DFT results

compound & space group & system & functional & remark & result & measured \\
\hline
cubic MgScNiCu & F$\bar{4}$3m & - & DFT (PBEsol) & without LO-TO splitting & highest Γ-point phonon frequency 292 cm-1 & - \\
tetragonal TaVC$_{2}$ & P4/mmm & - & DFT-LDA & - & average volume per atom 9.9 Å³ per atom & - \\
Li2TaBiO6 & R3 & - & r2SCAN meta-GGA & - & E$_{f}$ -2.12 eV per atom & - \\
orthorhombic RbMgAuTe$_{2}$ & Cmme & - & DFT (PBEsol) & - & G$_{VRH}$ 6.20 GPa; Hill Young's modulus E$_{H}$ 16.67 GPa; ν$_{H}$ 0.345; polycrystalline longitudinal elastic wave velocity v$_{l}$ 2.146 km s⁻¹; polycrystalline transverse sound velocity 1.045 km s⁻¹ & - \\
trigonal ZrVI$_{6}$ & P$\bar{3}$1m & - & r²SCAN+D3(BJ) & not the ground state & net magnetization 0.38 Bohr magnetons per atom & - \\
cesium sodium iron chloride double perovskite & - & +0.75% shear deformation between [001] and [110] & DFT-LDA & - & calculated band gap 0.53 eV & Cs2NaFeCl6 (Fm-3m): optical gap 2.48 eV (at 90 K, by optical absorption, on a single crystal) \\
trigonal In$_{4}$Al$_{2}$AsSb$_{5}$ & P3m1 & (0001) in-plane biaxial strain of -2% & r2SCAN meta-GGA & doubtful: the gap is so narrow that the bands may be crossed or inverted & calculated minimum direct energy gap 0.028 eV & - \\
hexagonal TiPtGe & P$\bar{6}$m2 & - & r2SCAN meta-GGA & - & calculated density 11.39 g/cm^3; average nearest-neighbor distance 2.613 Å; unit cell dimension a 4.306 Å; c lattice constant 2.867 Å; mean Pt-site bond distance (CN = 3) 2.486 Å & - \\
trigonal SnGeSSe$_{3}$ & P3m1 & - & HSE06+D3(BJ) & - & calculated band gap 0.69 eV & - \\
rhombohedral Cd$_{3}$Zn$_{2}$S$_{3}$Se$_{2}$ & R3m & - & HISS & - & calculated minimum direct energy gap 2.593 eV & - \\
tetragonal CuZn$_{2}$AlSe$_{4}$ & I$\bar{4}$2m & - & r2SCAN meta-GGA & - & E$_{f}$ -0.80 eV per atom & - \\
tetragonal AuAlTe$_{2}$ & I$\bar{4}$2d & - & DFT (PBEsol) & - & average volume per atom 29.5 Å³ per atom & - \\
TiNbSe & P4/nmm & - & HSE06+D3(BJ) & - & average volume per atom 16.8 Å³ per atom & - \\
SrAu3Ga2 & P6/mmm & - & DFT (PBEsol) & - & average volume per atom 20.2 Å³ per atom & - \\
CoB & Pnma & -0.8% biaxial strain in the (001) plane & DFT (PBEsol) & - & density of states N(E) averaged over approximately E$_{F}$ ± 0.2 eV 0.185 states/eV per atom; strain energy 1.599 meV/atom; mean in-plane stress (negative in compression) -4.412 GPa & - \\
Ru3P2 & P-3m1 & - & DFT (PBEsol) & - & elastic stiffness coefficient c$_{33}$ 300.0 GPa; elastic stiffness coefficient c$_{44}$ 149.3 GPa; ν$_{H}$ 0.326; polycrystalline longitudinal elastic wave velocity v$_{l}$ 6.500 km s⁻¹; polycrystalline transverse sound velocity 3.302 km s⁻¹; Debye characteristic temperature from elastic data 462.6 K & - \\
CsCl-type CoSi & Pm-3m & - & r2SCAN meta-GGA & - & maximum site-projected spin moment 0.970 μ_B & - \\
tetragonal Ta$_{4}$Nb$_{4}$NiPd$_{3}$ & I4mm & - & MACE-MPA-0 (machine-learned potential) & - & compression modulus 195 GPa & - \\
rhombohedral PtAu & R$\bar{3}$m & - & BLYP & - & average volume per atom 17.8 Å³ per atom & - \\
hexagonal NbMo$_{3}$Se$_{8}$ & P$\bar{6}$m2 & - & HSE06+D3(BJ) & - & E$_{f}$ -0.80 eV per atom & - \\
Pt4AlGe3 & Pm & - & DFT (PBEsol) & - & calculated density 13.36 g/cm^3; average nearest-neighbor distance 2.485 Å; unit cell dimension a 5.658 Å; b lattice parameter 3.685 Å; c lattice constant 6.111 Å; β (conventional cell) 90.14 degrees & - \\
Ti2TaAlC2 & P3m1 & - & rMS-RPBEl & - & density of states N(E) averaged over approximately E$_{F}$ ± 0.4 eV 0.313 states/eV per atom & - \\
tetragonal Hg$_{3}$SeTe$_{2}$ & I$\bar{4}$m2 & uniaxial strain ∥ [100]: -0.75% & r2SCAN meta-GGA & - & c lattice constant 19.27 Å; calculated density 7.753 g/cm^3; average nearest-neighbor distance 2.770 Å; minimum first-shell distance around Te 2.827 Å; longest Te bond length in the first coordination shell 2.832 Å; mean ε$_{trans}$ 0.279 % & - \\
orthorhombic BaCu$_{2}$HfS$_{4}$ & I222 & - & DFT (PBEsol) & - & average electron effective mass 0.52 mₑ & - \\
cubic magnesium orthogermanate & Fd$\bar{3}$m & - & r2SCAN meta-GGA & - & unit cell dimension a 8.242 Å; calculated density 4.395 g/cm^3; average nearest-neighbor distance 1.864 Å; minimum first-shell distance around Mg 2.060 Å; longest Mg bond length in the first coordination shell 2.060 Å & a = 8.246 Å (diffraction), density 4.389 g/cm³ (spinel, single crystal, 298 K) \\
In2Al5As4Bi3 & R3m & +1.6% uniaxial strain along [1-100], other dimensions held & r2SCAN meta-GGA & - & average nearest-neighbor distance 2.573 Å; minimum first-shell distance around Al 2.468 Å; longest Al bond length in the first coordination shell 2.740 Å & - \\
orthorhombic SrSnO$_{2}$ & Pmmn & - & DFT (PBEsol) & - & wavenumber of the lowest-lying optical phonon at the Brillouin zone centre (negative if imaginary) 44.10 cm-1 & - \\
cubic RhCu$_{7}$ & Fm$\bar{3}$m & - & r²SCAN+rVV10 & - & density of states N(E) averaged over approximately E$_{F}$ ± 0.2 eV 0.435 states/eV per atom & - \\
Tl2Ga2Se3Te & R3m & +1.6% biaxial strain in the (0001) plane & rVV10 & - & strain energy 3.046 meV/atom; mean in-plane stress (negative in compression) 0.978 GPa & - \\
AgMnSe2 & I-42d & - & PBEsol+SOC & not the ground state & net magnetization 0.00 Bohr magnetons per atom & - \\
trigonal TiNb$_{3}$C$_{2}$ & P3m1 & - & DFT-LDA & - & average volume per atom 13.3 Å³ per atom & - \\
monoclinic Cu$_{2}$SiSTeSe & P2$_{1}$ & - & r2SCAN meta-GGA & without LO-TO splitting & highest Γ-point phonon frequency 427 cm-1 & - \\